DFT results

Within PBEsol+D3(BJ), ClPSi (P1) (under uniaxial strain of +1.6% in the [001] direction, other dimensions fixed) is found to have a theoretical E_gap of 0.74 eV.
AsScSe2Te (R3m) (at the lattice parameters of ScSbSe2Te) was studied in B3LYP, where its theoretical E_gap equals 0.99 eV.
CuPd2Sn (P-6m2) was studied in PW91, where its theoretical E_gap equals 0.00 eV.
O6SiTi2 (C2) ([001] axis strained uniaxially by -2%) was studied in PBEsol, where its theoretical E_gap equals 3.76 eV.
CdO2Sn (P4mm) (under 3 GPa) was studied in HSE06@PBE, where its theoretical E_gap equals 0.81 eV.
cadmium zirconate (CdZrO3) (R3c) ([1-100] axis strained uniaxially by -1.5%) was studied in PBEsol, where its theoretical E_gap equals 2.59 eV.
Within HSE06@PBE, PbZnSeTe (R3m) is found to have a theoretical E_gap of 1.15 eV.
In experiments on CaS (Fm-3m), the band gap is 4.4 eV (indirect). rock-salt calcium sulfide was studied in HSE06@PBE, where its theoretical E_gap equals 3.58 eV.
HfZr3O8 (P2) was studied in WC, where its theoretical E_gap equals 4.36 eV.
In3Ga2AlP6 (Cm) was studied in HSEsol, where its theoretical E_gap equals 1.78 eV.
Experiment gives AlCu2GaTe4 (alloy, I-42d) a band gap of 1.42 eV (nanostructure). Within PBE, AlCu2GaTe4 (I-4) (under biaxial strain of -0.5% in the (001) plane) is found to have a theoretical E_gap of 0.60 eV.
AuCl4Sc (C2/m) was studied in GLLB-SC, where its theoretical E_gap equals 3.00 eV.
HfSnO4 (P-4m2) (at 3 GPa) was studied in PBE0@PBE, where its theoretical E_gap equals 4.24 eV.
As measured, unstrained BaZrO3 (perovskite, Pm-3m) has a band gap of 5.0 eV (powder, optical spectroscopy). Within HSE06@PBE, cubic barium zirconate (at the lattice parameters of SrZrO3) is found to have a theoretical E_gap of 5.14 eV.
Within HSE06, a sheet of PtS2 is found to have a theoretical E_gap of 2.73 eV.
Nb2AsP (Imm2) (+1.5% shear strain between [010] and [100]) was studied in PBEsol, where its theoretical E_gap equals 0.00 eV.